{"compound": "MgSnSTe", "space_group": "P4/mmm", "system": "P = 1 GPa", "method": "GGA-PBE", "cell volume per atom [Å³/atom]": 26}
{"compound": "RhCu", "space_group": "P-6m2", "method": "PET-OMat-S (machine-learned potential)", "cell volume per atom [Å³/atom]": 13}
{"compound": "Si2C3", "space_group": "I-4m2", "method": "GFN1-xTB (tight binding)", "cell volume per atom [Å³/atom]": 10}
{"compound": "ordered MoS0.25Se1.75", "space_group": "Cm", "system": "+0.8% (100) biaxial strain", "method": "PBE+D3(BJ)", "cell volume per atom [Å³/atom]": 20}
{"compound": "ZrWMo4N6", "space_group": "P3m1", "system": "-1.5% uniaxial strain along [1-100]", "method": "CHGNet 0.3.0 (machine-learned potential)", "cell volume per atom [Å³/atom]": 11}
{"compound": "PbFCl-type SrFI", "method": "WC", "cell volume per atom [Å³/atom]": 26}
{"compound": "rocksalt boron nitride", "method": "GGA-PBEsol", "cell volume per atom [Å³/atom]": 5, "expt.": "BN (F-43m): volume 5.91 Å³/atom (diffraction)"}
{"compound": "ZrPtSi2", "space_group": "Pmc21", "method": "GGA-PBE", "cell volume per atom [Å³/atom]": 17}
{"compound": "iron palladium (FePd)", "space_group": "R-3m", "method": "GGA-PBEsol", "cell volume per atom [Å³/atom]": 13}
{"compound": "ScZn2Te3Cl", "space_group": "P-6m2", "method": "optB88-vdW", "cell volume per atom [Å³/atom]": 25}
{"compound": "V3InN4", "space_group": "Pm-3m", "method": "GGA-PBE", "remark": "not the ground state", "cell volume per atom [Å³/atom]": 10}
{"compound": "YSc2In2N5", "space_group": "Imm2", "system": "-0.8% (001) biaxial strain", "method": "GGA-PBE", "cell volume per atom [Å³/atom]": 13}